Lattice thermal conductivity at 300 K: theory against experiment

monoclinic Cu2SiS3 (Cc): measured: 1.2 W/(m K) (thermal conductivity, low-temperature allotrope, polycrystal, 298 K) | calculated: Boltzmann equation in r²SCAN+rVV10 4.97 W/(m K); Boltzmann equation in the hybrid HSE06, by the Boltzmann equation in HSE06 2.77 W/(m K); Boltzmann equation in r²SCAN 4.54 W/(m K); Boltzmann equation in the hybrid HSE06 2.77 W/(m K); r²SCAN 4.5 W/(m K)
ZnGeAs2 (I-42d): measured: 11 W/(m K) (thermal conductivity, 300 K); 10.5 W/(m K) (thermal conductivity, 298 K) | calculated: Boltzmann equation in PET-MAD, on a structure that the potential relaxed and DFT didn't, by the Boltzmann equation in a learned potential 21.45 W/(m K)
monoclinic NbTe2: measured: 0.019 W/(cm K), or 1.9 W/(m K) (thermal conductivity, ceramic, 300 K, sintered bar) | calculated: r²SCAN+rVV10 5.1 W/(m K)
Hg2GeTe4 (I-4): measured: 1 W/(m K) (thermal conductivity, polycrystal, 323 K, less the electrons' part) | calculated: Boltzmann equation in r²SCAN 1.05 W/(m K); Boltzmann equation in r²SCAN+rVV10 1.09 W/(m K)
LiGaS2 (Pna21): measured: 10.06 W/(m K) (thermal conductivity, along c, 296.6 K, laser flash); 9.108 W/(m K) (thermal conductivity, along b, 296.7 K, laser flash); 8.44 W/(m K) (thermal conductivity, along a, 296.5 K, laser flash) | calculated: Boltzmann equation in PET-MAD, on a structure that the potential relaxed and DFT didn't, by the Boltzmann equation in a learned potential 11.36 W/(m K)
rhombohedral Bi (R-3m): measured: 8.4 W/(m K) (thermal conductivity, at STP); 7.92 W/(m K) (thermal conductivity, polycrystal, 298 K); 8.2 W/(m K) (thermal conductivity, rhombohedral, 273 K) | calculated: r²SCAN+rVV10 3.3 W/(m K)
chalcopyrite AgGaS2: measured: 1.4 W/(m K) (thermal conductivity, chalcopyrite) | calculated: Boltzmann equation in r²SCAN+rVV10 0.94 W/(m K); GGA-PBEsol 1.708 W/(m K); Boltzmann equation in PBEsol 1.37 W/(m K); r²SCAN 1.1 W/(m K); PET-OMAD-S (machine-learned potential) 1.741 W/(m K); Boltzmann equation in the hybrid HSE06, by the Boltzmann equation in HSE06 1.49 W/(m K); Boltzmann equation in PET-MAD, on a structure that the potential relaxed and DFT didn't, by the Boltzmann equation in a learned potential 0.98 W/(m K); Boltzmann equation in r²SCAN 1.04 W/(m K)
rhombohedral B4C (R-3m): measured: 27.2 W/(m K) (thermal conductivity, rhombohedral, ceramic, hot pressed); 27.63 W/(m K) (thermal conductivity); 28 W/(m K) (thermal conductivity, ceramic, 303 to 373 K) | calculated: r²SCAN 170 W/(m K)
half-Heusler ZrNiSn (F-43m): measured: 10 W/(m K) (thermal conductivity, half-Heusler, lattice part, approximate); 18 W/(m K) (thermal conductivity, single crystal, 295 K, total conductivity); 11.14 W/(m K) (thermal conductivity, half-Heusler, 298 K) | calculated: r²SCAN 18 W/(m K); Boltzmann equation in the hybrid HSE06, by the Boltzmann equation in HSE06 18.15 W/(m K); Boltzmann equation in PET-MAD, on a structure that the potential relaxed and DFT didn't, by the Boltzmann equation in a learned potential 14.3 W/(m K); Boltzmann equation in r²SCAN 17.89 W/(m K); GGA-PBEsol 16.91 W/(m K); PET-MAD-S 1.6 (machine-learned potential) 14.28 W/(m K); Boltzmann equation in r²SCAN+rVV10 18.44 W/(m K)
dolomite-type BaSn(BO3)2: measured: 5.4 W/(m K) (thermal conductivity, low-temperature cofired ceramic) | calculated: Boltzmann equation in PET-OMat (on a structure that the potential relaxed and DFT didn't), by the Boltzmann equation in a learned potential 3.2 W/(m K); Boltzmann equation in the hybrid HSE06 4.62 W/(m K); Boltzmann equation in the hybrid HSE06, by the Boltzmann equation in HSE06 4.61 W/(m K); r²SCAN 4.3 W/(m K)
YB12 (Fm-3m): measured: 27.2 W/(m K) (thermal conductivity, 293 K) | calculated: r²SCAN 30 W/(m K)
α-MoSi2 (I4/mmm): measured: 58.8 W/(m K) (thermal conductivity, tetragonal) | calculated: r²SCAN 40 W/(m K)
CdSnP2 (I-42d): measured: 14 W/(m K) (thermal conductivity, chalcopyrite, 300 K) | calculated: Boltzmann equation in PET-MAD, on a structure that the potential relaxed and DFT didn't, by the Boltzmann equation in a learned potential 17.62 W/(m K)
Cr3Si-type Mo3Al: measured: 32.1 W/(m K) (thermal conductivity) | calculated: r²SCAN 51 W/(m K)
1T-SnSe2: measured: 0.9 W/(m K) (thermal conductivity, single crystal, along c, 300 K, laser flash); 6.9 W/(m K) (thermal conductivity, single crystal, in the basal plane, 300 K, laser flash) | calculated: Boltzmann equation in r²SCAN+rVV10 6.98 W/(m K); r²SCAN+D3(BJ) 6.846 W/(m K); rev-vdW-DF2 4.832 W/(m K); r²SCAN+rVV10 7 W/(m K); PET-MAD-S 1.6+D3(BJ) (machine-learned potential) 5.491 W/(m K); PET-OMat-S+D3(BJ) (machine-learned potential) 5.867 W/(m K); rVV10 3.808 W/(m K); Boltzmann equation in the hybrid HSE06+D3, by the Boltzmann equation in HSE06 7.06 W/(m K)
smithsonite (ZnCO3) (R-3c): measured: 3.43 W/(m K) (thermal conductivity, polycrystal, 97% dense, 308 K, steady state); 2.56 W/(m K) (thermal conductivity, smithsonite, 298 K); 3.47 W/(m K) (thermal conductivity, polycrystal, 308 K, Birch-type apparatus on machined disks) | calculated: r²SCAN 5.3 W/(m K); Boltzmann equation in r²SCAN 5.27 W/(m K); Boltzmann equation in the hybrid HSE06, by the Boltzmann equation in HSE06 4.24 W/(m K); PET-OMAD-S (machine-learned potential) 4.743 W/(m K); GGA-PBEsol 5.192 W/(m K); PET-MAD-S 1.6 (machine-learned potential) 4.745 W/(m K)